First-principles data

A two-dimensional structure of GeBi2Te4 (in-plane ε_xx = ε_yy = +1%) was studied in HSEsol, where its theoretical smallest direct gap equals 0.871 eV.
A two-dimensional structure of ordered W0.5Mo0.5Te2 was studied in PET-MAD-S 1.6 (machine-learned potential), where its formation energy equals -0.19 eV/atom.
Within GFN1-xTB (tight binding), ordered In0.75Ga0.25N (space group P3m1) is found to have an average volume per atom of 16.1 Å³/atom.
Within DFT-PBE, NbSrO3 (space group Cmcm) (pressurized to 5 GPa) is found to have a theoretical density of 6.024 g/cc, a mean nearest-neighbour (NN) spacing of 2.150 Å and a minimum distance from Nb to any other atom of 1.999 Å.
Within DFT-r2SCAN, Zn2CuIrSc4 (space group R-3m) is found to have a DOS within ~0.2 eV of E_F of 0.484 states/eV per atom.
ordered Na0.25Li1.75O (space group Cm) ((010) biaxial strain, ε = +0.5%) was studied in HSE06@PBE, where its theoretical bandgap energy equals 5.97 eV.
WTaO4 (space group P-6m2) (under biaxial strain of +1.5% in the (0001) plane, other dimensions fixed) was studied in rVV10, where its theoretical bandgap energy equals 0.00 eV.
Ni4Ir2FeGe (space group P4/mmm) ((100) biaxial strain, ε = -1.5%) was studied in DFT-PBE, where its magnetic moment per atom equals 0.68 μ_B/atom.
Within DFT (LDA), rock-salt cadmium telluride (space group Fm-3m) is found to have a single-crystal elastic constant C44 of 17.59 GPa, a polycrystalline Poisson's ratio ν (Hill average) of 0.321, a longitudinal sound speed in the polycrystalline material of 3.661 km/s, an isotropic aggregate V_S of 1.879 km/s and an elastic-constant Debye temperature T_D of 210.6 K. In the lab, CdTe (F-43m) shows a Debye temperature of 160 K (calorimetric, limit T to 0 K). In the lab, CdTe (zincblende, F-43m) shows a Poisson's ratio of 0.41, a longitudinal speed of sound of 3.4 km/s (300 K) and a transverse speed of sound of 1.7 km/s (300 K).
Within DFT-r2SCAN, AlIn2As2Sb (space group Imm2) (-1.2% [001] uniaxial strain) is found to have a cell parameter a of 4.330 Å, a lattice constant b of 4.362 Å, a unit-cell edge length c of 18.15 Å, a theoretical density of 5.119 g/cc, a mean nearest-neighbour (NN) spacing of 2.603 Å and a minimum distance from Al to its nearest neighbors of 2.519 Å.
Within DFT-PBEsol, CoRhNiAl3 (space group P4mm) (remark: doubtful) is found to have an intraband plasma frequency ω_p (E ∥ c) of 4.154 eV.
half-Heusler SnPtMn (space group F-43m) was studied in MACE-MPA-0 (machine-learned potential), where its wavenumber of the lowest-lying optical phonon at the Brillouin zone centre (negative if imaginary) equals 144.6 1/cm.
anatase titania was studied in optB86b-vdW (remark: without LO-TO splitting), where its top zone-centre optical mode equals 616 1/cm. Experiment gives TiO2 (I41/amd) a highest zone-centre phonon of 639 cm⁻¹ (anatase, powder, Raman).
Within DFT-PBEsol, GaSc2N3 (space group P-3m1) (remark: without LO-TO splitting) is found to have a top zone-centre optical mode of 650 1/cm.
Within DFT-r2SCAN, NbNaSe2 (space group P63/mmc) ((0001) biaxial strain, ε = -1.2%) (remark: doubtful) is found to have a directionally averaged hole effective mass (harmonic mean) of 0.779 m₀.
ordered LiCl0.5Br0.5 (space group P3m1) ((0001) biaxial strain, ε = +2%) was studied in revPBE+D3(BJ), where its average volume per atom equals 21.9 Å³/atom.